[DFT (r2SCAN)] Na3Li5MnO6 (space group Cmc21): maximum spin magnetic moment on a single atom = 2.700 Bohr magnetons
[DFT (r2SCAN)] NdSiO (space group C2/m) (remark: not the ground state): maximum spin magnetic moment on a single atom = 2.909 Bohr magnetons
[DFT (r2SCAN)] NiTiO3 (space group R32), under biaxial strain of -4.5% in the (0001) plane, other dimensions fixed (remark: not the ground state): maximum spin magnetic moment on a single atom = 1.594 Bohr magnetons, strain energy E_s = 70.58 meV/atom, mean in-plane stress σ_∥ (positive = tensile) = -26.95 GPa [measured: unstrained NiTiO3 (R-3): ordered moment = 2.25 μB (powder, for Ni, neutron diffraction)]
[DFT (r2SCAN)] MgMn3Se2Te2 (space group P3m1), lattice parameters set to MgZn3Se2Te2 values: maximum spin magnetic moment on a single atom = 4.467 Bohr magnetons
[HSEsol] CsIrF6 (space group R-3m): maximum spin magnetic moment on a single atom = 1.383 Bohr magnetons
[TASK] LuNi2TaO6 (space group R3): maximum spin magnetic moment on a single atom = 1.639 Bohr magnetons
[MS2] TiVO4 (space group Pmc21): maximum spin magnetic moment on a single atom = 1.031 Bohr magnetons
[hybrid DFT (HSE06)] Ba2PrRuO6 (space group I4/mmm): maximum spin magnetic moment on a single atom = 1.548 Bohr magnetons [measured: Ba2PrRuO6 (P21/c): ordered moment = 2.2 μB (powder, for Pr, 7 K, neutron diffraction)]
[DFT (r2SCAN)] Cs2Li2RhO4 (space group Immm), +1% biaxial strain in the (001) plane: maximum spin magnetic moment on a single atom = 0.584 Bohr magnetons, strain energy E_s = 1.200 meV/atom, mean in-plane stress σ_∥ (positive = tensile) = 1.448 GPa
[revTPSS] Mg5MnS6 (space group C2/m): maximum spin magnetic moment on a single atom = 4.316 Bohr magnetons
[hybrid DFT (HSE06)] Li2FeGeSe4 (space group Pmn21): maximum spin magnetic moment on a single atom = 3.484 Bohr magnetons
[HSE12] rutile VO2 (space group P42/mnm), -2.25% uniaxial strain along [110], other dimensions held: maximum spin magnetic moment on a single atom = 0.884 Bohr magnetons
[WC] Sr2CoZnO2S2 (space group P3m1): maximum spin magnetic moment on a single atom = 2.250 Bohr magnetons
[r2SCAN+SOC] GdCN2F (space group Cmcm), lattice parameters set to LaCN2F values: maximum spin magnetic moment on a single atom = 6.711 Bohr magnetons, maximum magnitude of the site-projected orbital moment = 0.005 Bohr magnetons
[hybrid DFT (HSE06)] MnPtSe3S (space group Pm), UUD spin structure: maximum spin magnetic moment on a single atom = 3.659 Bohr magnetons
[r2SCAN+rVV10] Co2PdSiO4 (space group Fmm2), (001) biaxial strain, ε = +3%: maximum spin magnetic moment on a single atom = 2.551 Bohr magnetons
[DFT-LDA] C12H36Cl12O6S6Tc3 (space group P-1), under 3 GPa: maximum spin magnetic moment on a single atom = 2.118 Bohr magnetons
[DFT (PBEsol)] BaCuSnF6 (space group C2): maximum spin magnetic moment on a single atom = 0.682 Bohr magnetons
[hybrid DFT (HSE06)] Ag2Cu2O3 (space group I41/amd), under 9 GPa (remark: doubtful): maximum spin magnetic moment on a single atom = 0.688 Bohr magnetons
[DFT (PBEsol)] CsRbMnF5 (space group Pmmm): maximum spin magnetic moment on a single atom = 3.643 Bohr magnetons, magnetocrystalline anisotropy energy (positive for an easy axis) = -0.068 meV/atom, E_MCA/V (easy axis positive) = -0.549 MJ/m³, orbital magnetic moment μ_L of the most magnetic species = -0.006 Bohr magnetons
[DFT (r2SCAN)] RbTiSe2 (space group C2/c): maximum spin magnetic moment on a single atom = 0.877 Bohr magnetons
[TASK] HfVBr6 (space group P-31m), ↑↑ spin arrangement: maximum spin magnetic moment on a single atom = 2.583 Bohr magnetons
[DFT (PBEsol)] KMnF3 (space group I4/mcm), +3% uniaxial strain along [001] (remark: not the ground state): maximum spin magnetic moment on a single atom = 4.564 Bohr magnetons, magnetocrystalline anisotropy energy (positive for an easy axis) = -0.003 meV/atom, E_MCA/V (easy axis positive) = -0.036 MJ/m³, orbital magnetic moment μ_L of the most magnetic species = 0.000 Bohr magnetons, strain energy E_s = 3.089 meV/atom, uniaxial stress (tension positive) = 2.393 GPa [measured: unstrained KMnF3 (Pnma): ordered moment = 4.8 μB (for Mn, 10 K, neutron powder diffraction)]
[DFT (PBEsol)] RuF2I2 (space group Cmmm) (remark: not the ground state): maximum spin magnetic moment on a single atom = 0.172 Bohr magnetons
[DFT (r2SCAN)] Ca4CuO5 (space group I4/m): maximum spin magnetic moment on a single atom = 0.618 Bohr magnetons
[HISS] Ta2VO6 (space group P42/mnm) (remark: not the ground state): maximum spin magnetic moment on a single atom = 2.404 Bohr magnetons
[hybrid DFT (HSE06)] K2BaIrO4 (space group I-4m2), +2% biaxial strain in the (001) plane: maximum spin magnetic moment on a single atom = 1.737 Bohr magnetons, strain energy E_s = 6.845 meV/atom, mean in-plane stress σ_∥ (positive = tensile) = 3.278 GPa
[LMBJ] CuAs2O6 (space group P-1), ε_[010] = -0.8%, uniaxial: maximum spin magnetic moment on a single atom = 0.811 Bohr magnetons
[TASK] KLiMnO2 (space group C2/m), spins ferromagnetic: maximum spin magnetic moment on a single atom = 4.464 Bohr magnetons
[DFT (r2SCAN)] C6H18Cr2N12 (space group R-3), ε_[1-100] = -1.6%, uniaxial: maximum spin magnetic moment on a single atom = 2.698 Bohr magnetons
[PBEsol+U+SOC] RbPrO2 (space group R-3m): maximum spin magnetic moment on a single atom = 1.864 Bohr magnetons, maximum magnitude of the site-projected orbital moment = 1.013 Bohr magnetons
[PBE0] NiTa2O6 (space group P42/mnm): maximum spin magnetic moment on a single atom = 1.736 Bohr magnetons, median optical transition energy = 10.50 eV [measured: ordered moment = 1.6 μB (for Ni, 1.5 K, neutron powder diffraction)]